## monoclinic CoInO4 in P21/c, lattice fixed to that of IrInO4
PBEsol+DMFT results
highest long-lived on-site d-electron moment in the paramagnetic (PM) phase: 2.015 μB
maximum instantaneous local moment of a d shell: 2.393 μB

## Y2S2Te in Immm
r2SCAN results
calculated Eg (direct): 2.463 eV

## cubic La6Al2O in Fm-3m, uniaxial [110] strain of -0.75%
r2SCAN results
atomic volume: 28.7 Å³/atom

## Ga7PAs6 in R3m
r2SCAN results
atomic volume: 22.4 Å³/atom

## L12 CrPt3 in Pm-3m
rVV10 results
softest optical mode frequency at q = 0 (negative if unstable): 113.8 cm⁻¹

## trigonal GaAl2PSb2 in P3m1
mBJ results
calculated Eg (direct): 0.799 eV

## BaSrZrPdO6 in F-43m
PBEsol results
E_form: -2.46 eV/atom

## monoclinic TiPt2S3Se3 in Cm, (001)-plane biaxial strain: -2.25%, cell clamped out of plane
HSE06+D3(BJ) results
calculated band gap: 1.06 eV

## orthorhombic BAlIn2N3P in Amm2
PET-OMat-S (machine-learned potential) results
speed of sound (longitudinal, polycrystalline): 6.638 km s⁻¹
transverse acoustic velocity vT in polycrystalline form: 3.720 km s⁻¹
Debye temperature (elastic): 516.4 K

## tetragonal Co2ZrGe2 in I4/mmm
PBEsol results
E_form: -0.57 eV/atom

## CoO in P42/mmc
OFR2 results
density of electronic states g(E) within roughly 0.2 eV on either side of the Fermi level: 1.058 states/eV per atom
Fermi-surface average of vF: 1.668 10⁵ m/s
spin polarization ratio near the Fermi energy: -65.93 %
highest spin moment of any atom: 0.331 μB
experiment: CoO (Fm-3m): ordered moment 3.8 μB (for Co, bulk)

## trigonal In2GaP3 in P3m1
PBE0 results
calculated Eg (direct): 2.043 eV

## hexagonal ordered Mg0.5Zn0.5O in P63mc
r2SCAN results
length of lattice vector a: 3.237 Å
cell length c: 10.43 Å
crystal density: 4.269 g/cm^3
mean distance to the closest neighbouring atom: 1.969 Å
distance from oxygen to the closest atom in its first coordination shell: 1.962 Å
longest center-to-vertex distance in the O coordination polyhedron: 1.984 Å

## CuIn3Sb2Te2 in P-4m2, -3% uniaxial strain along [100], other dimensions held
PET-OMAD-S (machine-learned potential) results
energy difference ΔE with respect to the unstrained lattice: 7.114 meV/atom
uniaxial tensile stress (negative in compression): -2.395 GPa

## InAl2BN4 in P-42m, +3% biaxial strain in the (001) plane, other dimensions held
PBEsol+D3(BJ) results
energy difference ΔE with respect to the unstrained lattice: 26.07 meV/atom
average in-plane stress (σxx + σyy)/2 (tensile > 0): 12.77 GPa

## monoclinic Sc2InAlN4 in Pm, (010)-plane biaxial strain: +1.5%, cell clamped out of plane
r2SCAN results
mean distance to the closest neighbouring atom: 2.020 Å
distance from indium to the closest atom in its first coordination shell: 2.181 Å
longest center-to-vertex distance in the In coordination polyhedron: 2.243 Å

## trigonal Co2AgAl in P3m1, +2% uniaxial deformation along [1-100], cell otherwise fixed
PBEsol results
remark: without LO-TO splitting
top zone-centre optical mode: 318 cm⁻¹

## tetragonal TaV2Mo5 in I4/mmm
PET-OMat-S (machine-learned potential) results
E_form: -0.09 eV/atom

## tetragonal ordered Sr2Sb0.5As0.5 in P4/mmm
PBEsol results
E_form: -0.86 eV/atom

## orthorhombic CsAuTe in Cmcm
r2SCAN results
remark: without LO-TO splitting
top zone-centre optical mode: 189 cm⁻¹

## orthorhombic Sc2S2BrI in Pmm2
r2SCAN+D3(BJ) results
calculated Eg (direct): 2.104 eV

## tetragonal Au2HgSnTe4 in I-42m
optB88-vdW results
atomic volume: 34.4 Å³/atom

## gamma-titanium monoaluminide in P4/mmm, under +1.2% shear between [001] and [110]
OFR2 results
density of electronic states g(E) within roughly 0.2 eV on either side of the Fermi level: 0.851 states/eV per atom
Fermi-surface average of vF: 3.827 10⁵ m/s
energy difference ΔE with respect to the unstrained lattice: 0.885 meV/atom
shearing stress (τ): 1.478 GPa

## 1T-chromium ditelluride
r2SCAN+rVV10 results
magnetic moment: 0.86 μB per atom
experiment: saturation moment per atom 0.5667 μB

## orthorhombic CuPd2Al4 in Cmmm
r2SCAN+SOC results
density of electronic states g(E) within roughly 0.2 eV on either side of the Fermi level: 0.259 states/eV per atom

## hexagonal Zr2W3N5 in P-6m2, lattice fixed to that of Ti2W3N5
r2SCAN results
electron-phonon resistivity at 300 K: 33.6 μΩ-cm

## orthorhombic BiAs3S6 in Pmc21
r2SCAN+D3(BJ) results
remark: doubtful: the cell and its end members may not have kept one structure
enthalpy of mixing ΔH_mix from the Pnma end members As2S3 and Bi2S3: 25.90 meV/atom

## rhombohedral H4GeNCl3 in R3, at 0.5 GPa
GW (G0W0@HSE06) results
calculated Eg (direct): 4.538 eV

## tetragonal ordered Pd4Te0.5S0.5 in P-4
rMS-RPBEl results
density of electronic states g(E) within roughly 0.2 eV on either side of the Fermi level: 0.477 states/eV per atom

## LaInSeS in Pm, on the lattice of LaAlSeS
r2SCAN results
remark: without LO-TO splitting
top zone-centre optical mode: 229 cm⁻¹

## tetragonal Ag2Cu2InSn in I4mm, lattice fixed to that of Pd2Cu2InSn
LDA results
density of electronic states g(E) within roughly 0.2 eV on either side of the Fermi level: 0.298 states/eV per atom

## triclinic CsAuSe2O8 in P-1
PBEsol results
remark: doubtful
directionally averaged hole effective mass (harmonic mean): 2.919 mₑ